{"formula": "ordered Cs1.5Rb0.5PdTe2", "sg": "C2", "case": "at 4 GPa", "xc": "PBEsol", "remark": "doubtful", "εs": 10.1}
{"formula": "Ir2ZrSc", "sg": "P4/mmm", "xc": "HSE06", "calculated band gap Eg [eV]": 0.00}
{"formula": "ZnCoSi", "sg": "P2_1/m", "xc": "PBEsol", "formation energy from the elements [eV per atom]": -0.30}
{"formula": "SnGeSi", "sg": "P3m1", "xc": "revTPSS", "calculated band gap Eg [eV]": 0.00}
{"formula": "PbGe2Si5", "sg": "P3m1", "xc": "r²SCAN", "formation energy from the elements [eV per atom]": 0.17}
{"formula": "ordered CsK0.5Rb0.5Se0.5S0.5", "sg": "I2_12_12_1", "xc": "LDA", "highest phonon frequency at q = 0 for the cell used in the calculation [cm^-1]": 170.3}
{"formula": "SnCdPb3S5", "sg": "R3m", "case": "-0.5% uniaxial strain along [0001]", "xc": "r2SCAN+rVV10", "V/N [Å3/atom]": 24.4}
{"formula": "IrLu", "sg": "P6_3/mmc", "case": "-2.4% uniaxial strain along [0001]", "xc": "MACE-MPA-0 (machine-learned potential)", "remark": "doubtful: it relaxed to a cell whose proportions differ from the given one's by over 8%", "V/N [Å3/atom]": 21.6, "expt.": "unstrained IrLu (Pm-3m): volume = 18.46 Å³/atom (diffraction)"}
{"formula": "MgZr3C", "sg": "Pm-3m", "xc": "HSE06", "calculated band gap Eg [eV]": 0.00}
{"formula": "ordered Hg0.5Zn0.5Se", "sg": "I-42d", "xc": "r²SCAN", "CBM effective mass [m_0]": 0.05}
{"formula": "ZrNbN2", "sg": "Pmmn", "xc": "r²SCAN", "density [g cm⁻³]": 7.734, "avg. NN distance rNN [Å]": 2.226, "cell parameter a [Å]": 3.176, "b-axis length [Å]": 4.512, "cell parameter along the c axis [Å]": 6.357, "average nearest-neighbor distance at the 6-coordinate Nb site [Å]": 2.245}
{"formula": "GaFe5", "sg": "C2/m", "case": "+2.4% uniaxial strain along [010], other dimensions held", "xc": "r²SCAN", "lowest zone-center optical phonon frequency (negative if imaginary) [cm^-1]": 119.0}